DFT results

r²SCAN gives orthorhombic Ti4O3N2 [Pmmm] a magnetic moment per atom of 0.00 Bohr magnetons per atom.
r2SCAN+U+rVV10 gives monoclinic Mg2MnSnO6 [C2/m] a magnetic moment per atom of 0.00 Bohr magnetons per atom.
r²SCAN predicts that orthorhombic Co2MnSi [Imm2] has a magnetic moment per atom of 1.52 Bohr magnetons per atom. In experiments on Co2MnSi (L2_1 full Heusler, Fm-3m), the saturation moment per atom is 1.248 μB (100 K, SQUID magnetometry).
r²SCAN gives hexagonal RbBa3SrFe4TaO13 [P63mc] a magnetic moment per atom of 0.00 Bohr magnetons per atom.
r²SCAN predicts that VN [P63/mmc] has a magnetic moment per atom of 0.00 Bohr magnetons per atom.
r²SCAN gives cubic Ir2FeGa [Fm-3m] a magnetic moment per atom of 1.14 Bohr magnetons per atom.
r²SCAN predicts that Pd2HfO5 [Pnma] has a magnetic moment per atom of 0.00 Bohr magnetons per atom.
r²SCAN predicts that orthorhombic Al2SnSi2 [Amm2] has a magnetic moment per atom of 0.00 Bohr magnetons per atom.
r²SCAN predicts that tetragonal YMn4C3 [P4/mmm] has a magnetic moment per atom of 0.96 Bohr magnetons per atom.
r²SCAN gives tetragonal La2AuGe2 [I41/amd] a magnetic moment per atom of 0.01 Bohr magnetons per atom.
r²SCAN predicts that ZrTi2Ni3As [Cmmm] has a magnetic moment per atom of 0.00 Bohr magnetons per atom.
r²SCAN gives tetragonal MgInSiN3 [P42nm] a magnetic moment per atom of 0.00 Bohr magnetons per atom.
HSE06 predicts that monoclinic MnAlZrO5 [P21/c] has a magnetic moment per atom of 0.00 Bohr magnetons per atom.
PBEsol predicts that tetragonal Ca2CuNiN2 [P42/mnm] (remark: the magnetic order is undecided) has a magnetic moment per atom of 0.17 Bohr magnetons per atom.
r²SCAN gives tetragonal LaMnFeCrN4 [P4/nmm] (remark: the magnetic order is undecided) a magnetic moment per atom of 0.00 Bohr magnetons per atom.
r²SCAN gives trigonal Mg8VO9 [P-31m] a magnetic moment per atom of 0.00 Bohr magnetons per atom.
r²SCAN gives tetragonal W4Si3 [P4mm] a magnetic moment per atom of 0.00 Bohr magnetons per atom.
r²SCAN predicts that TiMo2In [Cmc21] has a magnetic moment per atom of 0.00 Bohr magnetons per atom.
r2SCAN+rVV10 gives triclinic Al3CO2 [P1] a magnetic moment per atom of 0.00 Bohr magnetons per atom.
r²SCAN gives monoclinic IrAg [P2/m] a magnetic moment per atom of 0.00 Bohr magnetons per atom.
r2SCANh gives orthorhombic Rh2WO6 [Pbcn] a magnetic moment per atom of 0.00 Bohr magnetons per atom.
r²SCAN predicts that monoclinic CoAgSnGe2 [P21] has a magnetic moment per atom of 0.06 Bohr magnetons per atom.
r2SCAN+U predicts that Na2SrNi2O6 [C2/c] has a magnetic moment per atom of 0.36 Bohr magnetons per atom.
r²SCAN predicts that monoclinic Y2RuO5 [P21/c] (remark: the magnetic order is undecided) has a magnetic moment per atom of 0.25 Bohr magnetons per atom.
r2SCAN+D4 predicts that rhombohedral Ga2Sb2Se3 [R3m] has a magnetic moment per atom of 0.00 Bohr magnetons per atom.
r²SCAN gives monoclinic YMo2N5 [C2] a magnetic moment per atom of 0.00 Bohr magnetons per atom.
r2SCAN+U gives monoclinic CuMnSbO4 [P2/m] a magnetic moment per atom of 0.00 Bohr magnetons per atom.
r²SCAN gives monoclinic Ni3AlSn [P21/c] a magnetic moment per atom of 0.00 Bohr magnetons per atom.
r2SCAN+rVV10 gives Tl5Te2Cl [I4/mcm] a magnetic moment per atom of 0.00 Bohr magnetons per atom.
r2SCAN+rVV10 predicts that orthorhombic PtSc2S4 [Cmmm] has a magnetic moment per atom of 0.00 Bohr magnetons per atom.
r2SCAN+U predicts that MnScTiO5 [P212121] has a magnetic moment per atom of 0.00 Bohr magnetons per atom.
HSE06+D3 predicts that monoclinic VMoF8 [P21] (remark: the magnetic order is undecided) has a magnetic moment per atom of 0.00 Bohr magnetons per atom.